compound & symmetry & system & functional & remark & computed band gap [eV] & experiment \\
\hline
VZr2SSe5 & Cm & - & HSE06+D3(BJ) & - & 0.0 & - \\
Co2AlSn2 intermetallic & P-3m1 & - & HSE06 & - & 0.0 & - \\
TaNb2MoS8 & Pmm2 & +1% uniaxial strain along [100] & HSE06+D3(BJ) & - & 0.0 & - \\
PbClI & P4/nmm & - & r2SCAN-L & - & 2.9 & - \\
hafnium tin selenide Hf2SnSe6 & C2/m & in the Hf2TiSe6 lattice & HSE06 & - & 0.8 & - \\
Cs2CeCl6 (cesium hexachlorocerate(IV)) & Fm-3m & - & PBEsol0 & - & 4.4 & - \\
Mg2Zn2S2TeSe & Pm & in the Mg2Cd2S2TeSe lattice & HSE06 & - & 1.9 & - \\
chromium hafnium fluoride CrHfF6 & R-3 & - & PBEsol & - & 0.0 & - \\
Ga4Al2AsSb5 & C2 & (001) in-plane biaxial strain of -1% & HSE06 & - & 1.2 & - \\
Si3GeC2 & Cmc2_1 & uniaxial strain ∥ [100]: +1% & HSEsol & - & 1.6 & - \\
TaNb2Mo2W6 intermetallic & Cm & (100) in-plane biaxial strain of -2% & HSE06 & - & 0.0 & - \\
FeCoPdNi intermetallic & P2/m & - & LDA & - & 0.0 & - \\
chalcostibite copper antimony disulfide & - & uniaxial strain ∥ [010]: -2.4% & M06-2X & - & 4.4 & CuSbS2 (Pnma): optical gap = 1.4 eV (taken as an indirect edge, at an unstated temperature, by diffuse reflectance, on a powder) \\
indium aluminum oxide InAlO3 & R3c & -3% equibiaxial strain in (10-10), other strain components zero & HSE06 & - & 4.3 & - \\
BaZnCdGa2 intermetallic & Imm2 & in the BaZnInGa2 lattice & HSE06 & - & 0.0 & - \\
PbGeSi4N8 & I-4 & - & r2SCANh & - & 3.2 & - \\
strontium molybdenum sulfide SrMoS3 & Pm-3m & at p = 3 GPa & r2SCAN & - & 0.0 & - \\
titanium aluminum carbide 312 MAX phase & - & -3% equibiaxial strain in (11-20), other strain components zero & r2SCAN & - & 0.0 & unstrained Ti3AlC2 (MAX phase, P63/mmc): band gap = 0 eV (a metal, no gap) \\
Sr9Cd4Bi9 intermetallic & Pbam & (010) in-plane biaxial strain of +2% & PBEsol & - & 0.0 & - \\
lead tungsten oxide Pb3WO6 & Fm-3m & at p = 3 GPa & r2SCAN & - & 0.4 & - \\
Cd2Zn2S3Se & R3m & - & HSE06 & - & 2.2 & - \\
Sn2Ge3Se2Te3 & Imm2 & uniaxial strain ∥ [001]: +3%, transverse dimensions constant & PBEsol & - & 0.0 & - \\
MgCN2 & R-3m & -1% uniaxial strain along [0001] & B3LYP & - & 5.6 & - \\
tin silicide Sn9Si7 & P3m1 & at p = 4 GPa & HSE06 & - & 0.0 & - \\
BaNiO3 & P63mc & - & HISS & doubtful & 4.0 & - \\
gallium indium arsenide GaInAs2 & Pmc2_1 & - & GW (G0W0@r2SCAN) & - & 0.7 & Ga0.5In0.5As (alloy): band gap = 0.8 eV (polycrystal, 100 K, direct, n = 5e16 to 2.5e18 cm-3, photoconductivity) \\
SbGaO2Se & P4mm & - & LDA & - & 0.6 & - \\
nickel platinum silicide Ni5PtSi3 & Amm2 & - & HSE06 & - & 0.0 & - \\
Ir7Ni3 & C2/m & +2.25% biaxial strain in the (001) plane & BEEF-vdW & - & 0.0 & - \\
Cs2TlCl3 & Immm & - & mTASK & - & 6.6 & - \\
Zn4Hg3Se3Te4 & R3m & (0001) in-plane biaxial strain of +1% & PBEsol & - & 0.0 & - \\
magnesium molybdenum oxide Mg3MoO6 & R3 & - & HSE06 & - & 3.8 & - \\